{"compound": "PbSi4CGe4", "space_group": "No. 160", "method": "PBE+rVV10L", "density of states within about 0.2 eV of the Fermi energy [states/eV per atom]": 0.241}
{"compound": "ordered Sc0.75In0.25N", "space_group": "No. 65", "system": "+1% uniaxial strain along [001]", "method": "GW (G₀W₀@PBE)", "theoretical E_gap [eV]": 1.68}
{"compound": "NbWTe4", "space_group": "No. 187", "method": "PBE", "remark": "doubtful: it includes the strain energy of another functional's geometry", "formation energy from the elements [eV/atom]": -0.20}
{"compound": "YScAlN3", "space_group": "Imm2", "system": "+1.2% biaxial strain in the (001) plane", "method": "PBEsol", "hole conductivity effective mass (directional harmonic mean) [m₀]": 0.408, "ΔE vs. the undeformed cell [meV/atom]": 4.230, "average in-plane stress (tensile positive) [GPa]": 5.027}
{"compound": "CoPtCuNi", "space_group": "No. 99", "method": "PBE", "atomic volume [Å³/atom]": 12.5}
{"compound": "CrPCl", "space_group": "No. 187", "method": "r²SCAN+rVV10", "magnetic moment per atom [μB/atom]": 1.00}
{"compound": "Pb2SnTiO6", "space_group": "No. 123", "method": "PBE0", "theoretical E_gap [eV]": 4.25}
{"compound": "AgGaS2", "space_group": "No. 115", "method": "PET-OMAD-S (machine-learned potential)", "atomic volume [Å³/atom]": 20.9, "expt.": "AgGaS2 (I-42d): volume 21.30 Å³/atom (diffraction)"}
{"compound": "MgTiO3", "space_group": "No. 12", "system": "+1% biaxial strain in the (001) plane", "method": "rSCAN", "average electron effective mass [m₀]": 5.18}
{"compound": "AlB2-type YB2", "space_group": "P6/mmm", "method": "PBE", "atomic volume [Å³/atom]": 12.0, "expt.": "volume 11.98 Å³/atom (diffraction)"}
{"compound": "NbZrGe2O8", "space_group": "No. 115", "system": "at 6 GPa", "method": "LAK", "remark": "doubtful", "density of states within about 0.4 eV of the Fermi energy [states/eV per atom]": 0.186}
{"compound": "Cs2Zn2Cl3Br3", "space_group": "P-6m2", "method": "PBE", "atomic volume [Å³/atom]": 32.0}
{"compound": "ScPb2BiO6", "space_group": "No. 123", "method": "MACE-MPA-0+D3(BJ) (machine-learned potential)", "softest optical mode frequency at q = 0 (negative if unstable) [cm⁻¹]": -110.7}
{"compound": "Pb2BiTaO6", "space_group": "No. 225", "method": "PBE", "density ρ [g cm⁻³]": 9.415, "avg. NN distance rNN [Å]": 2.234, "lattice parameter a [Å]": 8.596, "avg. NN distance at the Bi site (6 neighbors) [Å]": 2.305}
{"compound": "InGaO3", "space_group": "No. 8", "system": "-1% uniaxial strain along [010]", "method": "PBE", "lattice parameter a [Å]": 12.95, "b-axis length [Å]": 3.243, "lattice parameter c [Å]": 6.140, "density ρ [g cm⁻³]": 6.104, "avg. NN distance rNN [Å]": 1.967, "minimum first-shell distance around O [Å]": 1.901}
{"compound": "Al3P2As", "space_group": "No. 156", "method": "PBE", "elastic stiffness c13 [GPa]": 38.83, "elastic stiffness c33 [GPa]": 154.2, "elastic stiffness c44 [GPa]": 39.34, "νH": 0.258, "Vickers hardness HV from an empirical formula [GPa]": 6.731, "longitudinal sound speed in the polycrystalline material [km/s]": 7.017}